With SevenNet-l3i5 (machine-learned potential), we obtain for a neutral Sr vacancy in LiSr2AgO4 in P4/mmm (32-atom cell, from the pure elements) a formation energy of 7.1 eV.

With r2SCAN, we obtain for the (001) surface of V2Ru2Ga in Cmcm (8.3 Å film) an average nearest-neighbor distance of 2.500 Å, a film thickness (nucleus to nucleus) of 6.310 Å and a smallest interatomic separation of 2.446 Å.

Calculations on a CsCNSe(010) slab in Pnma (thickness t = 15.9 Å) with PBEsol yield an E$_{surf}$ of 0.1 J m⁻².

With HSE06, we obtain for a neutral Ti-on-Mo antisite defect (8-fold site) in TiTaMo$_2$ in P4mm (calculated in a cell of 32 atoms) a near-Fermi-level density of states (DOS, window half-width ≈ 0.4 eV) of 0.860 states/eV per atom.

With MEAM (force field), we obtain for a Ni$_3$Cu(11$\bar{2}$0) slab in R$\bar{3}$m (thickness t = 4.9 Å) an E$_{surf}$ of 1.8 J m⁻².

With mTASK, we obtain for a neutral vacancy on the Se sublattice (site 4 of 4) in Zr$_5$S$_2$Se$_8$ in C2/m (calculated in a cell of 30 atoms) (remark: doubtful: the moment doesn't fit the electron count, so bands are partly filled on this k-mesh) a net spin magnetization integrated over the cell of 1.705 μB and a highest spin moment of any atom of 0.424 μB.

With HSE06, we obtain for a (100) film of Li$_5$CuO$_4$ (thickness: approx. 10 Å, indexing: ordered cell) a computed minimum vertical band gap of 2.801 eV.

Calculations on Mg incorporated on the Na sublattice in NaLi$_2$CrO$_4$ in I$\bar{4}$2m (1 out of 4) with M06-SX (remark: doubtful) yield a computed widest gap in the density of states around E$_F$ of 1.426 eV.

With HISS, we obtain for a sheet of CaPS$_3$ an ionization potential (IP) of 8.0 eV.

Calculations on S incorporated on the O sublattice (next to 2 Cr, 1 Sc and 1 Zn) in ScZnCrO$_4$ in Imma (1 out of 16) with LDA+U yield a net spin magnetization integrated over the cell of 0.000 μB and a highest spin moment of any atom of 2.779 μB.

Calculations on Cu incorporated on the Co sublattice in cesium cobalt trichloride in P6$_3$/mmc (1 out of 6) with PBEsol yield a cell length a of 7.130 Å, a c of 5.791 Å, an average nearest-neighbor distance at the 6-coordinate dopant site of 2.431 Å and a ΔV$_{atom}$/V$_{atom}$ of 0.215 %.

With HISS, we obtain for Li incorporated on the Au sublattice (site 2 of 3) in La$_2$Au$_4$AgGa$_3$ in C222 (1 out of 12) a near-Fermi-level density of states (DOS, window half-width ≈ 0.4 eV) of 0.454 states/eV per atom.

Calculations on Sc$_5$SeS$_5$ in C2/m with PET-OMAD-S (machine-learned potential) yield a mean atomic volume of 19 A^3/atom.

With r2SCAN, we obtain for a neutral vacancy on the Si sublattice in Lu$_5$Si$_3$ in P6$_3$/mcm (in the lutetium-rich limit, using a cell of 32 atoms) a formation energy of 1.2 eV.

Calculations on a neutral vacancy on the Li sublattice (next to 4 Li and 4 Pd) in Li$_2$PdSb in F$\bar{4}$3m (relative to the pure elements, supercell of 32 atoms) with HSE06 (remark: doubtful: it includes the strain energy of another functional's geometry) yield a formation energy of 1.6 eV.

Calculations on NbSn$_2$ in Fddd with LAK yield a computed E$_{gap}$ of 0.0 eV. Measurements on it find a band gap of 0 eV (a metal, no gap).

With PBEsol, we obtain for a DyCuOSe(101) slab in P4/nmm (thickness t = 3.5 Å) (remark: not the ground state; doubtful) a near-Fermi-level density of states (DOS, window half-width ≈ 0.2 eV) of 1.733 states/eV per atom.

With mBEEF, we obtain for In incorporated on the Pd sublattice in Pd$_2$B in Pnnm (1 out of 16) a ΔE$_{sub}$ of 1.6 eV.

Calculations on a WTi$_3$Mo$_2$C$_6$(100) slab in C2/m (thickness t = 4.6 Å) with PBEsol yield a workfunction of 4.1 eV.

Calculations on Cu$_2$CoCrO$_4$ in C2/m with TPSSh yield a computed widest gap in the density of states around E$_F$ of 2.029 eV, a computed energy gap between occupied and unoccupied states of 2.029 eV and a highest spin moment of any atom of 2.756 μB.

With vdW-DF-cx, we obtain for a (10-10) film of Ag2CrO2 (about 10 Å thick) a workfunction of 4.4 eV.

With rev-vdW-DF2, we obtain for a sheet of tolbachite (CuCl2) in C2/m (1 layer) an average nearest-neighbor distance of 2.286 Å, a thickness d from the bottommost to the topmost atom of 2.756 Å, a cell length a of 3.312 Å and a lattice parameter b of 6.834 Å.

Calculations on a BeAs$_2$(001) slab in P2$_1$/c (thickness t = 11.0 Å) with MS2 (remark: doubtful: it includes the strain energy of another functional's geometry) yield an E$_{surf}$ of 1.0 J m⁻².

Calculations on a SrSb$_2$(110) slab in P2$_1$/m (thickness t = 9.5 Å) with r2SCAN+SOC (remark: doubtful: it includes the strain energy of another functional's geometry) yield an E$_{surf}$ of 0.5 J m⁻².